Calculations on BCl (P4_2/nmc) (external pressure of 0.5 GPa) with rVV10 yield a volume of 20.1 Å³/atom. Measurements on BCl (P42/nmc) at ambient pressure find a volume of 22.29 Å³/atom (diffraction).

Calculations on GaSc2Au (Fm-3m) with HSE06 hybrid DFT yield a volume of 19.4 Å³/atom.

Calculations on ZrSn3S5Se3 (R3m) with HSE06 hybrid DFT yield a volume of 25.0 Å³/atom.

With HSE06 hybrid DFT, we obtain for Ba2Cd2Au4LiZn (C222) a volume of 25.1 Å³/atom.

Calculations on FrCsPb2F6 (Fm-3m) with B3LYP yield a volume of 23.9 Å³/atom.

Calculations on PbTi2O5 (Pmmn) (at 6 GPa) with optB88-vdW yield a volume of 11.7 Å³/atom.

Calculations on YTeH (P-6m2) (under uniaxial strain of -1.2% in the [0001] direction) with MS-PBEl yield a volume of 19.5 Å³/atom.

Calculations on ferroelectric orthorhombic ZrO2 with vdW-DF3-opt2 yield a volume of 11.4 Å³/atom. In the lab, it shows a volume of 11.28 Å³/atom (diffraction).

Calculations on MoSeTe (P-3m1) with optB88-vdW yield a volume of 23.4 Å³/atom.

With rVV10, we obtain for BiIn2SbTe6 (Pm) (biaxially strained by -3% in the (001) plane) a volume of 33.0 Å³/atom.

With PET-MAD-S 1.6+D3(BJ) (machine-learned potential), we obtain for Rb4AlGa3Si2Ge2 (Imm2) (under uniaxial strain of +2.4% in the [001] direction) a volume of 29.5 Å³/atom.

Calculations on MgZn2Cl6 (C2/m) with rVV10 yield a volume of 21.8 Å³/atom.